Computed values

## Na3O (space group P-3m1)
r2SCAN+rVV10 results
E_form: -0.87 eV/atom

## InLiCs2F6 (space group Fm-3m)
HSE06 results
remark: without LO-TO splitting
highest optical phonon frequency at Γ: 456 cm-1

## YBaTe2 (space group R-3m)
r2SCAN+rVV10 results
crystallographic density Dx: 5.75 g/cm^3
signed distance to the hull of all other phases (positive above): 24 meV atom⁻¹
cohesive energy per atom: 4.72 eV/atom
D(EF): 0.45 per eV per atom

## La2CuFeO6 (space group Fm-3m)
r2SCAN+U results
E_form: -2.57 eV/atom

## Zn4CuLa (space group P-6m2)
r2SCAN results
lowest principal resistivity ρ_min at 300 K (phonon scattering only): 18.43 μΩ·cm
maximum-to-minimum directional resistivity ratio: 1.45
Ziman resistivity ρe-ph at T = 77 K (r²SCAN): 4.35 μΩ·cm
r2SCAN relative temperature coefficient of the electron-phonon resistivity, d(ln ρ)/dT, at 300 K: 0.35 % per K
Drude momentum relaxation time at T = 300 K calculated with r²SCAN: 9.3 fs
plasma energy ħω_p (r2SCAN): 4.75 eV

## Cd3S2Br2 (space group R-3m)
r2SCAN results
electron effective mass: 0.34 m_0

## Zn2PdNi (space group P4/mmm)
r2SCAN results
intrinsic resistivity at 300 K: 4.2 μΩ·cm

## Cd5Hg6Sr3Te2 (space group R-3m)
r2SCAN+rVV10 results
magnetic moment per atom: 0.00 μB/atom

## 6H-lead(II) iodide
HSE06 results
theoretical min. direct gap: 2.88 eV
experimental value: PbI2 (P-3m1): band gap = 2.3 eV

## SrAgTeF (space group P4/nmm)
r2SCAN+rVV10 results
V/N: 22.3 Å³/atom

## Al2Ge2O7 (space group C2/m)
a calculation of effective masses (r2SCAN on HSE06's structure, without spin-orbit coupling) results
average hole effective mass: 2.75 m_0
m*_DOS,e: 0.37 m_0
electron effective mass in the lightest direction: 0.33 m_0
m*e along the heaviest axis: 0.40 m_0
vertical energy gap from the conduction band edge to the next band up: 3.84 eV
hole DOS mass: 5.82 m_0

## Ir2SrS4 (space group C2/m)
r2SCAN results
magnetic moment per atom: 0.00 μB/atom

## ilmenite-type lithium tantalate (space group R-3)
PBE0 results
V/N: 11.2 Å³/atom
experimental value: LiTaO3 (R3c): volume = 10.56 Å³/atom (diffraction)

## BiAlF6 (space group Fm-3m)
r2SCAN results
remark: without LO-TO splitting
highest optical phonon frequency at Γ: 641 cm-1

## NbGaSr2O6 (space group I4/mmm)
r2SCAN+rVV10 results
m*_DOS,e: 3.76 m_0
electron effective mass in the lightest direction: 0.67 m_0
m*e along the heaviest axis: 3.48 m_0
vertical energy gap from the conduction band edge to the next band up: 0.00 eV
hole DOS mass: 3.86 m_0
smallest principal effective mass of holes: 1.23 m_0

## Sm2O2CN2 (space group P-3m1)
PBEsol, fully quasi-harmonic results
mean linear thermal expansion coefficient at 300 K (full QHA, PBEsol): 8.2 ppm/K

## NbCsS2 (space group P6_3/mmc)
r2SCAN+rVV10 with independent particles and HSE06's gap, at long wavelengths results
zero-frequency birefringence at the independent-particle level: 0.819
long-wavelength refractive index (IPA): 3.37

## HgBa2Te (space group Fm-3m), wavelength: 800, thickness: 10
PBEsol, for the best-conducting or the mean polarisation results
lowest plasmon energy for the most conductive or the average polarisation: 1.98 eV

## AlYSi (space group Cmcm)
optB86b-vdW results
crystallographic density Dx: 4.08 g/cm^3
D(EF): 0.30 per eV per atom

## BiHgK (space group P6_3/mmc)
r2SCAN+rVV10 results
E_form: -0.36 eV/atom

## BeLiCl3 (space group C2/m)
r2SCAN+rVV10 results
E_form: -1.85 eV/atom

## AlWSc2C2 (space group P6_3/mmc)
r2SCAN results
flat-surface solar absorptance: 49 %
plasmonic quality factor −ε1/ε2 at 633 nm: 0.00
633 nm reflectivity: 52 %
ΔR between polarizations at 633 nm: 6 points
second-largest principal plasma energy ħω_p as a fraction of the largest: 1

## MgB2N2 (space group R-3m)
r2SCAN results
mean longitudinal optical phonon energy ħω_LO: 105 meV
optical dielectric constant entering the Fröhlich polaron model: 5.14
ε_static (polaron model input): 9.5

## K3ICl4 (space group P-3m1)
r2SCAN results
theoretical EP at the smallest direct gap: 0.00 eV